First-principles data

* C10H8Br2F2Sb2Ni (space group P-1), same cell size and shape as C10H8Br2F2Sb2Pt: HSE06 maximum local spin moment 1.385 Bohr magnetons
* Co2PtNi (space group Amm2): r²SCAN maximum local spin moment 2.051 Bohr magnetons
* Ca2O6RuSc (space group C2/m): v2-sregTM maximum local spin moment 1.980 Bohr magnetons
* MnSe4TeZn4 (space group I-4): PBEsol+U maximum local spin moment 4.540 Bohr magnetons
* F8Mg2NiSr (space group P2/m): SOGGA maximum local spin moment 1.690 Bohr magnetons
* PtS2Se2V (space group Pm): HSE12s maximum local spin moment 1.808 Bohr magnetons
* KNiO4S (space group C2/m): r²SCAN maximum local spin moment 1.770 Bohr magnetons
* Pb2FeTaO6 (space group Pmm2): HSE06 (remark: not the ground state) maximum local spin moment 4.223 Bohr magnetons [experimental value: Pb2FeTaO6 (alloy, R3m): ordered moment = 3.08 μB (for Fe, 10 K, neutron powder diffraction)]
* monoclinic GeMnO3, alternating spin-up and spin-down (001) planes: r²SCAN maximum local spin moment 4.536 Bohr magnetons, energy difference ΔE with respect to the ferromagnetically initialised state -25.86 meV per Mn atom [experimental value: GeMnO3 (C2/c): ordered moment = 4.29 μB (for Mn, 4 K, neutron powder diffraction)]
* FeHf2NiO6 (space group R3): LDA+U maximum local spin moment 3.597 Bohr magnetons
* KNp2Te6 (space group Immm), (001)-plane biaxial strain: +3%, cell clamped out of plane: PBEsol (remark: doubtful: the k-mesh, or the interpolation on it, may be too coarse) maximum local spin moment 3.461 Bohr magnetons
* Ca2MnO3 (space group Immm): LDA maximum local spin moment 4.061 Bohr magnetons
* ZnCdMnNbO6 (space group P1), spins alternating (010) planes: PBEsol maximum local spin moment 3.203 Bohr magnetons, energy difference ΔE with respect to the ferromagnetically initialised state -10.66 meV per Mn atom
* MgO3V (space group Cmcm), (100)-plane biaxial strain: +2.4%, cell clamped out of plane: CAM-B3LYP maximum local spin moment 1.013 Bohr magnetons
* F6MnTi (space group P-1), biaxial ε_∥ = -3%, (010) plane: BLYP maximum local spin moment 4.495 Bohr magnetons
* CrO3Si (space group Pmma), two-up, one-down spin sequence: HSE06 maximum local spin moment 3.664 Bohr magnetons, energy relative to the ferromagnetically initialized state -46.11 meV per Cr atom
* Br4MnRb2 (space group Fmmm): BLYP maximum local spin moment 4.464 Bohr magnetons
* Cr2O8Ti3 (space group C2/m): PBEsol maximum local spin moment 2.569 Bohr magnetons
* CoLa2O4 (space group Cmce), alternating spin-up and spin-down (001) planes: PBEsol maximum local spin moment 0.964 Bohr magnetons, energy relative to the ferromagnetically initialized state 100.8 meV per Co atom [experimental value: CoLa2O4 (Cmce): ordered moment = 2.9 μB (for Co)]
* MoS6Y3 (space group R-3): HSE06 (remark: not the ground state) maximum local spin moment 2.377 Bohr magnetons
* B2O6SnV (space group R-3), under uniaxial strain of -1.6% in the [0001] direction: r²SCAN maximum local spin moment 1.066 Bohr magnetons, strain energy 0.934 meV atom⁻¹, tension-positive uniaxial stress -1.414 GPa
* Mg2MnPN4 (space group Fmm2): HSE06 maximum local spin moment 3.587 Bohr magnetons
* FeNTi (space group P4/nmm), ↑↑↓↓ spin order: sX-LDA maximum local spin moment 3.671 Bohr magnetons
* Co3F6NaO2 (space group P21/c): PBE+U maximum local spin moment 3.140 Bohr magnetons